- Sr₈Sn₃GeP₈ (P1, triclinic): DFT-PBEsol density 4.302 g/cm³, mean distance to the nearest neighbour 2.677 Å, lattice constant a 7.240 Å, lattice constant b 8.393 Å, lattice constant c 9.057 Å, mean distance from the Sr site to its first shell of neighbours 3.239 Å
- Mg₄Au₈Al₃Si (Pm-3m, cubic): OFR2 density of states within about 0.4 eV of the Fermi level 0.296 states/eV per atom
- TiMo₅Ir₂ (P-4m2, tetragonal): DFT-PBEsol formation energy -0.24 eV per atom
- Y₂TiPd₆ (P6/mmm, hexagonal), in the unit cell of Y₂TiCu₆: DFT-HSE06 net magnetic moment 0.09 μB per atom
- HfW₂S₈ (P-3m1, trigonal): PBE0 calculated band gap 2.06 eV
- C₁₈Br₂F₁₀N₂S₂ (P2₁/c, monoclinic), at 8 GPa: r2SCAN+D3(BJ) calculated band gap 1.68 eV
- TiNb2Ru4Al (R-3m), +1% biaxial strain in the (0001) plane: DFT-PBEsol volume 14.7 Å³ per atom
- chalcopyrite-type CuPN₂, -0.8% strain applied along the [001] axis: DFT-PBEsol volume 9.4 Å³ per atom
- Ba₄Sr₃MgGe₄ (Pm, monoclinic), biaxially strained by +2.25% in the (001) plane: DFT-PBEsol volume 33.8 Å³ per atom
- Al3B2N3As2 (R3m): DFT-PBEsol volume 12.3 Å³ per atom
- Pd3Sn (P63/mmc), on the lattice of Ag3Sn: DFT-PBEsol density of states within about 0.2 eV of the Fermi level 0.414 states/eV per atom
- LuNiAl₂ (Cmcm, orthorhombic): SevenNet-l3i5 (machine-learned potential) volume 17.1 Å³ per atom
- Cs2Rb2KCuSb2 (R-3m), +2% biaxial strain in the (10-10) plane, other dimensions held: DFT-r2SCAN mean electron effective mass 0.22 electron masses
- Ti₂Nb₃Co₅ (P4/mmm, tetragonal): DFT-PBEsol volume 13.2 Å³ per atom
- TiPo (P63/mmc): DFT (LDA) volume 22.4 Å³ per atom [experimental value: volume = 22.66 Å³/atom (diffraction)]
- MgCdPb₂O₄ (Pmm2, orthorhombic), in the unit cell of MgCdSn₂O₄: rev-vdW-DF2 hole mass (harmonic mean over directions) 0.804 m_e, median energy of the optical transitions 3.692 eV
- TiRuAl5 (P4/mmm), -1% biaxial strain in the (001) plane: LAK calculated band gap 0.00 eV
- IrGe₂ (Fm-3m, cubic): LAK density of states within about 0.2 eV of the Fermi level 0.405 states/eV per atom, mean Fermi velocity 7.512 10⁵ m/s
- Ba2CeSnO6 (Fm-3m): DFT-HSE06 calculated smallest direct gap 4.449 eV
- C₁₀H₅F₅Fe (P2₁/m, monoclinic), at 2 GPa: HSE06+D3 volume 9.7 Å³ per atom [experimental value: C10H5F5Fe (P21/m) at ambient pressure: volume = 10.81 Å³/atom (100 K, diffraction)]
- TiV₂Cr (Immm, orthorhombic): DFT-PBEsol transverse speed of sound in a polycrystal 2.998 km/s, elastic Debye temperature 424.8 K
- Sc2O3 (R-3c): DFT-PBEsol formation energy -3.61 eV per atom [experimental value: Sc2O3 (Ia-3): formation enthalpy = -1908 kJ/mol (298 K, Kubaschewski thermochemical tables)]
- AgGaSe2 (Ama2): DFT-r2SCAN density 5.537 g/cm³, mean distance to the nearest neighbour 2.447 Å, lattice constant a 8.360 Å, lattice constant b 8.448 Å, lattice constant c 11.40 Å [experimental value: AgGaSe2 (I-42d): density = 5.71 g/cm³ (single crystal)]
- Pb2Zn3Se5 (R3m), at 3 GPa: BEEF-vdW volume 27.9 Å³ per atom
- TmZnIn (P63/mmc): MACE-MPA-0 (machine-learned potential) volume 22.0 Å³ per atom
- Sn₄S₃Se (Pmm2, orthorhombic): vdW-DF-C09 calculated smallest direct gap 0.559 eV [experimental value: SnS0.75Se0.25 (alloy, orthorhombic, Pnma): smallest direct gap = 1.2 eV (film, UV-Vis transmission)]
- Nb3Ni4 (I4/mmm), +1.5% biaxial strain in the (110) plane, other dimensions held: SOGGA density of states within about 0.2 eV of the Fermi level 0.695 states/eV per atom
- Bi2S3 (P31c), -1.6% biaxial strain in the (0001) plane: DFT-r2SCAN hole mass (harmonic mean over directions) 0.579 m_e, energy relative to the unstrained cell 2.845 meV/atom, mean in-plane stress, positive in tension -1.017 GPa
- Cu₄CdAl (C2/m, monoclinic): DFT-PBEsol calculated band gap 0.00 eV
- LaAuCdAs₂ (P3m1, trigonal): DFT-PBEsol volume 23.4 Å³ per atom
- Mg₅FeS₆ (C2/m, monoclinic): DFT-r2SCAN largest spin moment on one atom 3.508 μB
- Ti₃VCrN₅ (R3m, rhombohedral): WC net magnetic moment 0.21 μB per atom